At the PBE level, InGa5P6 in Cm (+1.5% biaxial strain in the (001) plane) (remark: doubtful) shows a total (electronic + ionic) dielectric constant of 13.7.

According to PBEsol, ZrSiC2 in P6_3mc (remark: doubtful) has a total (electronic + ionic) dielectric constant of 26.4.

In experiments on unstrained LiH (Fm-3m), the static permittivity is 12.9. At the PBEsol level, LiH in Fm-3m (-3% biaxial strain in the (111) plane, other dimensions held) shows a total (electronic + ionic) dielectric constant of 13.0.

At the PBEsol level, K2O6IBr in Cm shows a total (electronic + ionic) dielectric constant of 8.8.

According to PBE+D3(BJ), 1T-SnSSe (biaxial ε_∥ = -2.4%, (0001) plane) has a total (electronic + ionic) dielectric constant of 16.9.

Experimentally, KO3Br (R3m) has a static permittivity of 7.3 (298 K, at 2 MHz). According to PBEsol, KO3Br in R3m has a total (electronic + ionic) dielectric constant of 7.0.

Experimentally, GaN (F-43m) has a static permittivity of 9.4 (zincblende, 300 K). At the LDA level, zinc-blende GaN in F-43m shows a total (electronic + ionic) dielectric constant of 10.1.

Measurements on CaMgSi2O6 (C2/c) find a static permittivity of 7.16 (diopside, 60 Hz, 250 mesh powder in liquid, powder in dielectric liquid). According to r2SCAN, diopside (CaMgSi2O6) in C2/c has a total (electronic + ionic) dielectric constant of 8.1.

According to PBE, Ba2ZnMoO6 in Fm-3m has a total (electronic + ionic) dielectric constant of 48.8.

At the PBE level, ordered Sn0.5Si0.5O2 in C222_1 ([100] axis strained uniaxially by +1.6%) shows a total (electronic + ionic) dielectric constant of 5.3.

According to PBEsol, Cd3ZnSe4 in Pm (remark: doubtful) has a total (electronic + ionic) dielectric constant of 11.9.

At the PBE level, Sr2TiSnO6 in Fm-3m shows a total (electronic + ionic) dielectric constant of 55.3.